Compound & Symmetry & System & Method & Computed E$_{gap}$ [eV] & expt. \\
\hline
Al$_{4}$PAs$_{3}$ & Amm2 & +2.25% biaxial strain in the (001) plane & GW (G0W0@PBEsol) & 1.74 & - \\
titanium orthosilicate (TiSiO$_{4}$) & Cmmm & +3% biaxial strain in the (001) plane & B3LYP & 3.00 & - \\
MgCdZn$_{4}$O$_{6}$ & P2/m & - & HSE06@PBE & 2.36 & - \\
anatase-type ZrO2 & I41/amd & -0.75% uniaxial strain along [001] & GW (G0W0@PBEsol) & 5.70 & unstrained ZrO2 (phase not stated): band gap 5.6 eV (nominal reported gap) \\
Hf$_{2}$ZrS$_{5}$Se & - & 2D sheet & WC & 0.86 & - \\
CuAu-ordered Ga2PAs & P-4m2 & on the lattice of Al2PAs & DFT (PBEsol) & 0.94 & unstrained Ga2PAs (alloy, F-43m): band gap 2.0 eV (300 K) \\
Sn$_{2}$SSe & - & 2D sheet, on the lattice of Ge2SSe & DFT (r2SCAN) & 1.24 & - \\
phenacite-type germanium(IV) nitride & - & - & DFT (PBE) & 1.86 & - \\